First-principles data

* B2S3 (space group P21/c): r2SCAN+rVV10 average volume per atom 19.7 Å³ per atom [expt.: volume 20.04 Å³/atom (diffraction)]
* BiInO2 (space group R-3m): r2SCAN+rVV10 average volume per atom 16.6 Å³ per atom
* RbHCl2 (space group I4/mcm): r2SCAN+rVV10 average volume per atom 25.3 Å³ per atom
* NiFe (space group Fd-3m): r²SCAN average volume per atom 11.3 Å³ per atom [expt.: NiFe (P4/mmm): volume 11.49 Å³/atom (diffraction)]
* SrO2 (space group I4/mmm): r2SCAN+rVV10 average volume per atom 13.7 Å³ per atom [expt.: volume 13.76 Å³/atom (diffraction)]
* LaSI (space group Pbca): r²SCAN average volume per atom 32.5 Å³ per atom
* AlNb3 (space group Cmcm): r²SCAN average volume per atom 17.4 Å³ per atom
* SnZnCuAgTe4 (space group I-4): r2SCAN+rVV10 average volume per atom 29.9 Å³ per atom
* Zr7Co3 (space group P63mc): r²SCAN average volume per atom 19.2 Å³ per atom
* CsHgHF6 (space group Cm): r²SCAN average volume per atom 16.4 Å³ per atom
* IrMn5 (space group Cmmm): r²SCAN average volume per atom 14.1 Å³ per atom
* WHg2O4 (space group C2/c): HSE average volume per atom 16.8 Å³ per atom
* Ga4S3 (space group Pnnm): r2SCAN+rVV10 average volume per atom 20.5 Å³ per atom
* La3SnTe2 (space group C2/c): r2SCAN+rVV10 average volume per atom 34.5 Å³ per atom
* TaTiLuO6 (space group P21/c): r²SCAN average volume per atom 11.5 Å³ per atom
* Zn5Ba2Ge3 (space group P4mm): r2SCAN+rVV10 average volume per atom 21.2 Å³ per atom
* TlCu7Ga8O16 (space group P1): r²SCAN average volume per atom 12.7 Å³ per atom
* AgSc2Se (space group Cmcm): r²SCAN average volume per atom 20.7 Å³ per atom
* SnGeS3 (space group P21/c): r2SCAN+rVV10 average volume per atom 24.5 Å³ per atom [expt.: volume 24.47 Å³/atom (diffraction)]
* monoclinic BiBaO3 (space group C2/m): r2SCANh average volume per atom 16.4 Å³ per atom [expt.: volume 16.51 Å³/atom (diffraction)]
* In2GeTe (space group I-42d): HSEsol average volume per atom 31.7 Å³ per atom
* Y2Co3Ga9 (space group Cmcm): r²SCAN average volume per atom 15.4 Å³ per atom
* Heusler VCo2Si: r²SCAN average volume per atom 11.1 Å³ per atom
* Ti2AlO (space group P63/mmc): r²SCAN average volume per atom 12.8 Å³ per atom
* Y2BaF8 (space group C2/m): r2SCAN+rVV10 average volume per atom 13.8 Å³ per atom
* La4CaSi3O13 (space group P63): r²SCAN average volume per atom 13.7 Å³ per atom
* SrBi2O6 (space group P-31m): r²SCAN average volume per atom 16.1 Å³ per atom [expt.: volume 15.77 Å³/atom (diffraction)]
* Sn3Ba2O8 (space group C2/m): r2SCAN+U average volume per atom 16.2 Å³ per atom
* VLa31 (space group P4/mmm): r²SCAN average volume per atom 37.0 Å³ per atom
* NiNd8Ag7Cs16Br48 (space group I4/mmm): HSEsol average volume per atom 35.8 Å³ per atom
* TiSi2O6 (space group C2): HSEsol average volume per atom 14.5 Å³ per atom
* Nb3Ti2B6 (space group Cmmm): r²SCAN average volume per atom 10.5 Å³ per atom